crystal	symmetry	system	method	remark	result	experiment
YTi4Cu3O12	Im-3	+1.6% uniaxial strain along [111]	DFT-PBE	-	V/N 10.5 A^3/atom	-
GaAuSe2	#156	cell parameters taken from AuInSe2	revPBE	doubtful	avg. Fermi velocity vF 4.019 10⁵ m/s	-
BiCsF4	#166	at 3 gigapascals	DFT (LDA)	-	conduction-band effective mass 1.24 m_e	-
NiFeB	#69	under uniaxial strain of +3% in the [001] direction	LDA (VWN)	-	net magnetic moment μ 0.45 μ_B/atom	-
GeO (germanium monoxide)	#64	-	optB88-vdW	-	conduction-band effective mass 0.40 m_e	-
τ-manganese aluminum	#123	-	DFT (r2SCAN)	-	net magnetic moment μ 1.29 μ_B/atom	-
NbMo	Cmmm	at 16 GPa	MACE-MPA-0 (machine-learned potential)	without LO-TO splitting	highest optical phonon frequency at Γ 278 cm^-1	-
MgAlInO4	#160	+4.5% shear, axes [11-20] and [0001]	r2SCAN+D3(BJ)-ATM	-	conduction-band effective mass 0.32 m_e	-
Se (selenium)	#152	under biaxial strain of -0.75% in the (0001) plane	PBE+D3	-	V/N 25.3 A^3/atom	unstrained Se (P3121): volume 26.10 Å³/atom (diffraction)
MoTaSe4	#187	-	SevenNet-l3i5 (machine-learned potential)	doubtful: it includes the strain energy of another functional's geometry	ΔHf -0.73 eV atom⁻¹	-
ZrGeSi4N8	#6	under biaxial strain of -2.4% in the (001) plane	GFN1-xTB (tight binding)	-	V/N 11.6 A^3/atom	-
LiO (lithium peroxide)	#189	-	DFT-PBE	-	calculated bandgap energy 1.96 eV	LiO (P63/mmc): optical gap 3.0 eV (powder, 295 K, UV/Vis diffuse reflectance)
PtZrS4	#10	under uniaxial strain of +2% in the [001] direction	PBE+D3(BJ)	-	distance from sulfur to the furthest atom in its first coordination sphere 2.558 Å; average transverse strain -0.454 %	-
ScSbS3	-	sheet	AM05	-	ionisation energy 5.93 eV	-
AlGa2ScO6	#146	-	DFT-PBE	-	mh* (harmonic average over directions) 2.117 m_e	-
Ge2As2STe4	#8	cell parameters taken from Ge2In2STe4	DFT (LDA)	-	N(E) within ~0.2 eV of EF 0.347 states/eV per atom	-
NbVCP	#187	(10-10)-plane biaxial strain: -2.4%, cell clamped out of plane	DFT-PBEsol	-	N(E) within ~0.2 eV of EF 0.360 states/eV per atom; E(ε) − E(0) 26.94 meV atom⁻¹; direction-averaged in-plane stress σip (positive for tension) -15.63 GPa	-
AlGa2As3	#8	Cm configuration, 44% heteroatomic pairs	PET-OMat-S (machine-learned potential)	-	ΔHf -0.38 eV atom⁻¹	-
Al3P2As	#8	cell parameters taken from Ga3P2As	DFT (LDA)	-	mh* (harmonic average over directions) 0.390 m_e	-
Cd3AgAu3Co	#99	under uniaxial strain of -0.8% in the [001] direction	DFT-PBEsol	-	net magnetic moment μ 0.18 μ_B/atom	-
GaAuSSe	#187	-	PBE+D3(BJ)	-	N(E) within ~0.2 eV of EF 0.350 states/eV per atom	-
Cd3Pt3Ge2	#25	-	DFT-PBEsol	doubtful	N(E) within ~0.2 eV of EF 0.304 states/eV per atom	-
Zr3Ge3N8	#146	-	SevenNet-l3i5 (machine-learned potential)	doubtful: it relaxed to a cell whose proportions differ from the given one's by over 8%	frequency of the lowest Γ-point optical mode (negative values denote imaginary frequencies) 99.94 cm^-1	-
Ta4CN3	P-3m1	-	MACE-MPA-0 (machine-learned potential)	-	arithmetic mean of the Voigt and Reuss shear moduli 99.27 GPa; Hill Young's modulus EH 271.5 GPa; c11 448.4 GPa; c12 264.7 GPa; c13 288.5 GPa; c33 508.2 GPa	-
AsI3 (arsenic triiodide)	#148	at 1.5 gigapascals	r2SCAN+D3(BJ)	doubtful	mh* (harmonic average over directions) 0.831 m_e	-
Mn2Ti Laves phase	-	-	LDA (VWN)	-	N(E) within ~0.4 eV of EF 1.346 states/eV per atom; maximum atom-resolved spin moment 0.000 μB	-
Al3CoPtIr	#99	under uniaxial strain of +0.8% in the [100] direction	PET-OMat-S (machine-learned potential)	-	V/N 13.4 A^3/atom	-
GaTlSeTe	#99	at 4 gigapascals	DFT-PBEsol	-	N(E) within ~0.2 eV of EF 0.406 states/eV per atom; avg. Fermi velocity vF 8.018 10⁵ m/s	-
Ni3Pt2Co4Fe5	#99	under uniaxial strain of -1.5% in the [001] direction	DFT-PBE	-	N(E) within ~0.4 eV of EF 0.979 states/eV per atom; spin polarisation of the electronic states near the Fermi level -57.70 %; maximum atom-resolved spin moment 2.814 μB; E(ε) − E(0) 0.722 meV atom⁻¹; applied uniaxial stress (σ > 0 for tension) -1.278 GPa	-
Y3CCl5	P-62m	-	DFT (r2SCAN)	-	density 3.574 g/cm³; average nearest-neighbor distance 2.692 Å; lattice parameter a 7.795 Å; lattice constant c 4.027 Å; first-shell ⟨d⟩ at the Cl site 2.888 Å	-
ordered WS0.5Se1.5	#187	under uniaxial strain of -3% in the [11-20] direction	PET-MAD-S 1.6+D3(BJ) (machine-learned potential)	-	E(ε) − E(0) 11.58 meV atom⁻¹; applied uniaxial stress (σ > 0 for tension) -6.250 GPa	-
ZnPtY2	#123	under biaxial strain of +0.5% in the (001) plane	DFT (r2SCAN)	-	N(E) within ~0.2 eV of EF 0.535 states/eV per atom; avg. Fermi velocity vF 5.236 10⁵ m/s; E(ε) − E(0) 0.406 meV atom⁻¹; direction-averaged in-plane stress σip (positive for tension) 0.771 GPa	-